Computed values

At the hybrid DFT (HSE06) level, rock-salt strontium monotelluride shows a calculated least direct gap of 3.26 eV. In experiments on it, the smallest direct gap is 3.6 eV (optical spectroscopy).
According to hybrid DFT (HSE06), Hf5Ir2Cu3AlSn4 (Imm2) has a calculated least direct gap of 0.38 eV and a calculated band gap with spin-orbit coupling of 0.36 eV.
At the r²SCAN+U level, perovskite gadolinium nickelate (Pnma) shows a calculated least direct gap of 0.46 eV.
At the hybrid DFT (HSE06) level, F<sub>7</sub>SnY (P2<sub>1</sub>) shows a calculated least direct gap of 7.23 eV.
At the r²SCAN+rVV10 level, AgO<sub>13</sub>Ta<sub>3</sub>V<sub>2</sub> (C2) shows a calculated least direct gap of 2.55 eV.
At the hybrid DFT (HSE06) level, russellite bismuth tungsten oxide shows a calculated least direct gap of 3.37 eV.
According to hybrid DFT (HSE06), BiIn<sub>2</sub>LaO<sub>6</sub> (Pmn2<sub>1</sub>) has a calculated least direct gap of 4.02 eV, a calculated band gap with spin-orbit coupling of 3.67 eV, a density of 8.09 g/cm³ and an energy above competing phases of 60 meV/atom.
At the r²SCAN+U level, NbO<sub>8</sub>W<sub>2</sub> (P2<sub>1</sub>2<sub>1</sub>2<sub>1</sub>) shows a calculated least direct gap of 1.13 eV.
At the hybrid DFT (HSE06) level, Ba<sub>7</sub>Cu<sub>8</sub>O<sub>48</sub>PdSi<sub>16</sub> (P1) shows a calculated least direct gap of 3.38 eV, a density of 4.18 g/cm³ and an energy above competing phases of 24 meV/atom.
At the hybrid DFT (HSE06) level, F<sub>4</sub>Li<sub>3</sub>Na (Pm-3m) shows a calculated least direct gap of 10.29 eV.
According to hybrid DFT (HSE06), Sr3Po2Br2 (R-3m) has a calculated least direct gap of 2.92 eV.
At the hybrid DFT (HSE06) level, F<sub>6</sub>MgZn<sub>2</sub> (P4<sub>2</sub>/mnm) shows a calculated least direct gap of 7.36 eV.
According to hybrid DFT (HSE06), GeISbTe<sub>2</sub> (R-3m) has a calculated least direct gap of 0.94 eV.
At the hybrid DFT (HSE06) level, Li<sub>3</sub>Na<sub>3</sub>Sb<sub>2</sub> (P3m1) shows a calculated least direct gap of 1.54 eV.
According to hybrid DFT (HSE06), Ag<sub>2</sub>O<sub>5</sub>SiZr (Pnna) has a calculated least direct gap of 2.64 eV.
According to hybrid DFT (HSE06), Ag<sub>2</sub>S<sub>4</sub>SiZn (I-4) has a calculated least direct gap of 2.98 eV and a calculated band gap with spin-orbit coupling of 2.82 eV. In experiments on Ag2S4SiZn (monoclinic, Pc), the band gap is 3.28 eV (direct).